PbFCl-type BaFI; PET-OMAD-S (machine-learned potential); volume 28.0 Å³/atom [observed: volume 28.74 Å³/atom (diffraction)]
ZrNbCN (#109); PBEsol; density of states within about 0.2 eV of the Fermi level 0.325 states/eV per atom; shear modulus (Hill average) 181.5 GPa; Young's modulus (Hill average) 448.4 GPa; elastic constant C11 625.9 GPa; elastic constant C12 124.5 GPa; elastic constant C13 113.0 GPa
cubic tantalum carbide, under biaxial strain of +1% in the (001) plane; PBE; volume 11.4 Å³/atom [observed: unstrained TaC (Fm-3m): volume 11.04 Å³/atom (diffraction)]
ceria (CeO2); MS2 (remark: doubtful); electron effective mass 3.16 m_e